DFT results

Crystal	Symmetry	System	Functional	Remark	Cell volume per atom [Å3/atom]	expt.
ScBN2	Cm	-	PBEsol	-	9.4	-
AlGa₂Sb₃	#156	-	PBE	-	30.1	-
AlB₄P₅	#8	-	GFN1-xTB (tight binding)	-	13.7	-
GeSi₂N₄	#160	-	r2SCAN	-	8.8	-
GeSi₂	#12	+3% uniaxial deformation along [100]	GFN1-xTB (tight binding)	-	23.1	-
AgNi₃Nb₂	#166	-	LDA	doubtful	13.3	-
CsF	#216	-	r2SCAN	-	35.6	CsF (Fm-3m): volume 27.11 Å³/atom (diffraction)
SnGeSb₂Te₅	#160	-	rev-vdW-DF2	-	32.0	-